According to r²SCAN, HfSn3Zr4P2 (Fmmm) (remark: without LO-TO splitting) has a top optical phonon of 499 cm⁻¹.
According to PBEsol, CsAcTeSe (R3m) (-0.5% uniaxial strain along [11-20]) has a lowest optical phonon at the zone centre (negative if imaginary) of 46.91 cm⁻¹, a mean electronic relative permittivity of 5.553 and a long-wavelength refractive index (mean over directions) of 2.357.
According to HSE06, Ba4MgZn3Al2 (Cm) has a theoretical band gap of 0.00 eV.
Measurements on unstrained Bi2Te3 (R-3m) find a highest zone-centre phonon of 134 cm⁻¹ (single crystal, 298 K, A1g Raman mode, bulk, Raman spectroscopy). According to r²SCAN+D3(BJ), rhombohedral Bi2Te3 (R-3m) (-3.6% uniaxial strain along [1-100], other dimensions held) (remark: without LO-TO splitting) has a top optical phonon of 152 cm⁻¹.
According to OFR2, MoTa₃Nb₂C₃ (No. 156) has a theoretical band gap of 0.00 eV.
At the PET-OMat-S (machine-learned potential) level, Hf₃ZrSn₂ (No. 115) (-0.5% biaxial strain in the (001) plane) shows an energy relative to the unstrained cell of 0.284 meV/atom and a mean in-plane stress, positive in tension of -0.392 GPa.
According to HISS, Pb₃SnTe₄ (No. 12) has a theoretical band gap of 0.95 eV.
According to GW (G0W0@r²SCAN), InB₃N₄ (No. 8) has a theoretical band gap of 1.72 eV.
According to MACE-MPA-0 (machine-learned potential), MgCdVO₄ (No. 8) has an elastic Debye temperature of 422.9 K.
According to r²SCAN, Al₅P₄As (No. 82) (at 0.5 GPa) has a volume of 20.8 Å³ per atom.
According to PBEsol, Ga₂Al₃As₅ (No. 8) has a mean electron mass of 0.08 electron masses.
Experiment gives ScCuS2 (P3m1) a volume of 18.40 Å³/atom (diffraction). According to HISS, ScCuS₂ (No. 166) has a volume of 21.9 Å³ per atom.
According to HSE06, Y₃Co₂Ga (No. 123) (-0.75% biaxial strain in the (001) plane) (remark: doubtful) has a net moment of 0.25 μB per atom.
According to PET-MAD-S 1.6 (machine-learned potential), TiGeO4 (Cmmm) (-1.5% uniaxial strain along [001]) has a volume of 9.8 Å³ per atom.
At the rev-vdW-DF2 level, LaB2C2 (I4/mcm) (on the lattice of YB2C2) shows a density of states within about 0.2 eV of the Fermi level of 0.172 states/eV per atom.
At the r²SCAN level, Sn2SeS3 (R-3m) (+1.2% biaxial strain in the (0001) plane) shows a theoretical smallest direct gap of 1.049 eV.
According to HSE06, V4LiCuC2 (P-6m2) has a theoretical band gap of 0.00 eV.
At the HSE06 level, Li₂Mg₂SbP (No. 99) shows an energy of formation of -0.62 eV per atom.
According to HSE06, TaIrNiZn (No. 119) has a theoretical band gap of 0.00 eV.
At the HSE06 level, Ti3S3Se2Te (P3m1) shows a density of states within about 0.2 eV of the Fermi level of 0.194 states/eV per atom.
According to r²SCAN, CsRbMg₂As₂ (No. 99) has a volume of 30.0 Å³ per atom.
According to revPBE0, SnGe₃Te₄ (No. 221) has a volume of 28.2 Å³ per atom.
At the PET-OMAD-S (machine-learned potential) level, GaAl₃P₃As (No. 25) shows an elastic Debye temperature of 434.6 K.
According to LDA, Cr₄In (No. 87) has a volume of 12.5 Å³ per atom.